First-principles data

When MgS in F-43m is calculated with r²SCAN, at 300 K with vibrations, the equilibrium volume at 300 K (r2SCAN + phonons) is 22.87 Å³/atom. Measurements on MgS (Fm-3m) find a volume of 17.61 Å³/atom (diffraction). We ran r²SCAN's bands fitted to HSE06's (with spin-orbit coupling) on Cd2BiSbI4 in R3m, no. 160 (temperature: 600, bands: hse06, carriers: electrons, doping: 19) and found that its band gap used in the calculation (HSE06 with spin-orbit coupling) is 0.56 eV. When SrTl2Te2 in R-3m, no. 166 is calculated with HSE, the theoretical min. direct gap is 1.90 eV and the theoretical band gap with SOC is 1.29 eV. We ran r²SCAN, from the Fermi surface on AgSb2As in P4mm, no. 99 and found that its ⟨ωp⟩ is 5.93 eV.